DFT results

rhombohedral BaTiO₃ [#160], (11-20)-plane biaxial strain: +1.6%, cell clamped out of plane by GGA-PBEsol (remark: without LO-TO splitting) => maximum zone-center phonon frequency (no LO-TO splitting) 535 cm-1 [observed: unstrained BaTiO3 (R3m): highest zone-centre phonon 522 cm⁻¹ (single crystal, Raman scattering)]
InAl₃As₄ [#156] by r²SCAN (remark: without LO-TO splitting) => maximum zone-center phonon frequency (no LO-TO splitting) 378 cm-1